{"formula": "yttrium copper oxide (Y2Cu2O5)", "sg": "I41/amd, tetragonal", "xc": "DFT-r2SCAN", "density [g/cm³]": 5.29, "energy relative to competing phases [meV/atom]": 270, "cohesive energy of the solid [eV/atom]": 5.58}
{"formula": "iron selenide (FeSe2)", "sg": "P-421m, tetragonal", "xc": "DFT-r2SCAN", "E_f [eV/atom]": -0.2, "experimental value": "FeSe2 (Pnnm): formation enthalpy -109 kJ/mol (give or take 0.052, at 298 K)"}
{"formula": "Ta-Nb-Mn-Sn compound TaNb7Mn16Sn8", "sg": "Fm-3m, cubic", "case": "(311) face", "xc": "DFT-r2SCAN", "surface energy γ [J m⁻²]": 1.6}
{"formula": "bismuth tin oxide (Bi2SnO6)", "sg": "Pna21, orthorhombic", "xc": "DFT-HSE06", "calculated band gap [eV]": 2.7}